Calculated properties

Formula & Symmetry & Case & Functional & Remark & Volume per atom [A^3/atom] & experimental value \\
\hline
palmierite-type barium orthovanadate & - & -0.75% [1$\bar{1}$00] uniaxial strain & r²SCAN & - & 15.8 & unstrained Ba3V2O8 (R-3m): volume = 15.79 Å³/atom (diffraction) \\
Cu$_{2}$S (copper(I) sulfide) & Cmcm & - & LDA & - & 15.1 & Cu2S (P43212): volume = 15.02 Å³/atom (diffraction) \\
chalcopyrite magnesium silicon phosphide & - & -0.75% [001] uniaxial strain & GGA-PBEsol & - & 20.7 & unstrained MgSiP2 (I-42d): volume = 20.65 Å³/atom (diffraction) \\
Ag3Cd2BiO6 & C2/m & - & GGA-PBEsol & - & 15.5 & - \\
CsNbRb$_{2}$Se$_{3}$Te & Cm & +3% [010] uniaxial strain & AM05 & - & 40.7 & - \\
La2MnCoSi6 & Amm2 & - & GGA-PBEsol & doubtful: it relaxed to a cell whose proportions differ from the given one's by over 8% & 16.7 & - \\
CaHg$_{2}$Mg$_{2}$ & I4/mmm & - & r2SCAN+rVV10 & - & 24.3 & - \\
InIr$_{2}$Zr & P4/mmm & - & HSE & - & 17.0 & - \\
AlBeGaSe$_{4}$ & I$\bar{4}$ & (001)-plane biaxial strain: -1.6% & GGA-PBEsol & - & 21.6 & - \\
CsH2N & P21/m & - & GGA-PBEsol & - & 17.2 & - \\
CaZn$_{4}$ & I4/mmm & - & LDA & - & 17.0 & - \\
Ge$_{3}$Nb$_{4}$Ni$_{4}$Si & I4mm & +0.75% [110] uniaxial strain & SevenNet-0 (machine-learned potential) & - & 14.4 & - \\